DFT results

HSE06 hybrid DFT predicts that layered perovskite cesium antimony bromide (-1% [1-100] uniaxial strain) has a theoretical band gap of 2.59 eV. When unstrained Cs3Sb2Br9 (trigonal, P-3m1) is measured, the optical gap is 2.3 eV.

r2SCAN meta-GGA gives ThCN [C2/m] (-2% biaxial strain in the (100) plane) (remark: without LO-TO splitting) a top optical phonon of 1900 cm⁻¹.

PET-OMat-S (machine-learned potential) predicts that NiMoSi2 [P21, monoclinic] has a shear modulus (Hill average) of 71.92 GPa, a Young's modulus (Hill average) of 190.6 GPa, a Poisson's ratio (Hill average) of 0.325, a longitudinal speed of sound in a polycrystal of 6.455 km/s, a transverse speed of sound in a polycrystal of 3.288 km/s and an elastic Debye temperature of 464.7 K.

DFT (PBEsol) gives Pd6Si2Ge [P-6, hexagonal] a lattice constant a of 6.536 Å, a lattice constant c of 3.447 Å, a density of 9.991 g/cm³ and a mean distance to the nearest neighbour of 2.475 Å.

r2SCAN meta-GGA gives Co3Ti3GeSi2 [P-6, hexagonal] a density of states within about 0.2 eV of the Fermi level of 0.616 states/eV per atom, a spin polarisation near the Fermi level of 11.57 % and a largest spin moment on one atom of 0.434 μB.

DFT (PBEsol) gives FeRuBi2O6 [R3, rhombohedral] (+3.6% [0001] uniaxial strain) a lattice constant a of 5.572 Å, a lattice constant c of 13.77 Å, a density of 9.030 g/cm³, a mean distance to the nearest neighbour of 2.066 Å, a shortest distance from Ru to its first shell of neighbours of 2.021 Å and a longest distance from Ru to its first shell of neighbours of 2.028 Å.

DFT-LDA predicts that Sc3C2F [P-3m1, trigonal] (P-3m1 atomic arrangement with 17% mixed pairs) has a density of states within about 0.4 eV of the Fermi level of 0.531 states/eV per atom.

PET-MAD-S 1.6 (machine-learned potential) predicts that δ-WN [P-6m2] (-1.2% biaxial strain in the (0001) plane) has a volume of 10.0 Å³ per atom. Experimentally, unstrained WN (P-6m2) has a volume of 10.23 Å³/atom (diffraction).